IrGe4 (P3_121), Zn_Ge defect (site 2 of 3), 1 in 24 by r²SCAN -> ΔE_sub 0.48 eV
TiCu2Al (Fm-3m), Cr substituting for Cu, 1 in 16 by HSE -> DOS within ~0.4 eV of E_F 0.298 states/eV per atom
HgZn2Se3 (Cc) by PET-OMat-S (machine-learned potential) -> formation energy from the elements -0.53 eV/atom
NaHgBiF6 (P3), neutral F_i defect, 27-atom cell by optB88-vdW -> total spin magnetic moment of the cell 1 μB, max. atomic spin moment m_s 0.552 μB
CaIr2B2, (010) film, about 9 Å thick, with Mg for the outermost Ca by HSE12s -> E_vac − E_F 5.04 eV
Au7AgSn2Sb2 (C2/m), Ge_Sn defect, 1 in 8 by BEEF-vdW -> DOS within ~0.4 eV of E_F 0.373 states/eV per atom
K2AcBiTe4 (P2/m) by r²SCAN -> V/N 39.6 Å^3/atom
SrIr2In2 (I4/mmm), Cd substituting for In, 1 in 10 by r2SCAN+SOC -> DOS within ~0.4 eV of E_F 0.500 states/eV per atom
L12 TaRh3 (Pm-3m), Pb substituting for Ta, 1 in 8 by DFT-LDA (remark: doubtful: it includes the strain energy of another functional's geometry) -> ΔE_sub 2.50 eV
La3SbO7 (Cmcm) by HSE -> lattice constant a 11.12 angstrom, b lattice parameter 7.632 angstrom, lattice parameter c 7.757 angstrom; vs experiment: a = 11.13 Å (powder X-ray diffraction, on the paper's own axes)
Nb2V3Ru (Cmmm) by AM05 (remark: doubtful: it includes the strain energy of another functional's geometry) -> mixing enthalpy with respect to Cmmm Nb5Ru and Cmmm V5Ru 55.82 meV per atom
MnRh2Ga (Fm-3m), Cu_Mn defect, 1 in 8 by optPBE-vdW -> DOS within ~0.4 eV of E_F 0.645 states/eV per atom, degree of spin polarisation around E_F 59.86 %, total spin magnetic moment of the cell 29.38 μB, max. atomic spin moment m_s 3.503 μB